Relaxed structures from a DFT study of wurtzite CdSe (P63mc) with Al on 1.39% of the Cd sites (2.4×10²⁰ cm⁻³); periodic array of neutral dopants, at the undoped r2SCAN+rVV10 lattice

They can include metastable forms, forms that only their symmetry keeps from distorting, and reference structures, such as a clean host or a free molecule. Many lattices were held, and may come from another functional.

A doped cell (1 Al, 71 Cd and 72 Se atoms), relaxed in r2SCAN on the undoped crystal's lattice:
144
Lattice="0 14.9521 0 -12.9489 7.476 0 0 0 21.1292" pbc="T T T"
Cd -4.289 2.53 0.02
Al 0 2.492 0.007
Cd -6.491 6.239 0.005
Cd -2.178 6.187 0.02
Cd 0 9.949 0.005
Cd -8.66 10.006 0.02
Cd -10.771 13.663 0.02
Cd -6.458 13.715 0.005
Cd -2.111 13.711 0.02
Cd -10.838 21.187 0.02
Se 0 2.492 2.43
Se -6.478 6.232 2.646
Se -4.316 9.968 2.634
Se 0 9.964 2.646
Se -6.471 13.708 2.646
Se -8.633 17.444 2.634
Se -4.318 2.499 2.652
Se -2.165 6.228 2.652
Se -8.631 9.975 2.652
Se -10.784 13.704 2.652
Se -2.153 13.701 2.652
Se -10.796 21.177 2.652
Cd -4.329 4.991 3.543
Cd 0 4.991 3.488
Cd -10.784 8.718 3.488
Cd -6.464 8.72 3.533
Cd -2.161 8.732 3.533
Cd 0 12.446 3.543
Cd -8.62 12.467 3.543
Cd -4.323 12.452 3.533
Cd -10.788 16.208 3.533
Cd -6.485 16.196 3.533
Cd -2.165 16.194 3.488
Cd -8.625 19.928 3.533
Se -2.137 1.258 6.126
Se 0 4.959 6.126
Se -10.812 8.734 6.126
Se -8.632 4.985 6.173
Se -4.319 4.986 6.178
Se -6.475 8.721 6.173
Se -2.157 8.722 6.173
Se -8.629 12.462 6.178
Se -4.317 12.461 6.173
Se 0 12.456 6.178
Se -10.792 16.198 6.173
Se -6.474 16.197 6.173
Cd -4.305 2.486 7.031
Cd -10.791 6.243 7.031
Cd -2.147 6.224 7.031
Cd -8.644 9.962 7.031
Cd -10.802 13.7 7.031
Cd -2.158 13.719 7.031
Cd 0 2.492 7.078
Cd -6.478 6.232 7.066
Cd -4.316 9.968 7.06
Cd 0 9.964 7.066
Cd -6.471 13.708 7.066
Cd -8.633 17.444 7.06
Se -4.314 2.492 9.679
Se 0 2.492 9.708
Se -10.792 6.232 9.679
Se -6.472 6.229 9.709
Se -2.157 6.228 9.679
Se -8.635 9.968 9.679
Se -4.316 9.968 9.703
Se 0 9.971 9.709
Se -10.792 13.704 9.679
Se -6.477 13.705 9.709
Se -2.157 13.708 9.679
Se -8.633 17.444 9.703
Cd -8.64 4.987 10.571
Cd -4.308 4.979 10.573
Cd 0 4.996 10.564
Cd -10.78 8.716 10.564
Cd -6.481 8.727 10.571
Cd -2.159 8.714 10.571
Cd -8.641 12.455 10.573
Cd -4.309 12.463 10.571
Cd 0 12.47 10.573
Cd -10.79 16.19 10.571
Cd -6.468 16.203 10.571
Cd -2.169 16.192 10.564
Se -4.311 4.981 13.225
Se 0 4.994 13.211
Se -10.782 8.717 13.211
Se -6.48 8.73 13.221
Se -2.162 8.713 13.221
Se -8.637 12.457 13.225
Se -4.307 12.461 13.221
Se 0 12.466 13.225
Se -10.787 16.189 13.221
Se -6.469 16.206 13.221
Se -2.167 16.193 13.211
Se -8.642 19.937 13.221
Cd 0 2.492 14.027
Cd -4.312 2.492 14.108
Cd -10.793 6.234 14.108
Cd -6.478 6.232 14.073
Cd -2.156 6.226 14.108
Cd -8.637 9.968 14.108
Cd -4.316 9.968 14.09
Cd 0 9.964 14.073
Cd -10.793 13.702 14.108
Cd -6.471 13.708 14.073
Cd -2.156 13.71 14.108
Cd -8.633 17.444 14.09
Se 0 2.492 16.691
Se -6.477 6.231 16.728
Se -4.316 9.968 16.745
Se 0 9.966 16.728
Se -6.472 13.707 16.728
Se -8.633 17.444 16.745
Se -2.138 6.224 16.765
Se -10.786 6.25 16.765
Se -8.648 9.954 16.765
Se -10.811 13.7 16.765
Se -2.163 13.726 16.765
Se -4.301 17.43 16.765
Cd -2.124 1.266 17.617
Cd 0 4.945 17.617
Cd -8.625 4.983 17.616
Cd -4.32 4.986 17.58
Cd -10.825 8.742 17.617
Cd -6.47 8.716 17.616
Cd -2.155 8.729 17.616
Cd -8.629 12.462 17.58
Cd -4.324 12.459 17.616
Cd 0 12.456 17.58
Cd -10.794 16.205 17.616
Cd -6.479 16.192 17.616
Se -4.332 4.993 20.234
Se 0 12.442 20.234
Se -8.617 12.469 20.234
Se -1.977 1.35 20.331
Se 0 4.775 20.331
Se -8.668 5.012 20.265
Se -6.516 8.738 20.265
Se -2.151 8.678 20.265
Se -10.972 8.826 20.331
Se -4.281 12.488 20.265
Se -10.797 16.154 20.265
Se -6.433 16.214 20.265
Cd -4.316 9.968 21.114
Cd -8.633 17.444 21.114
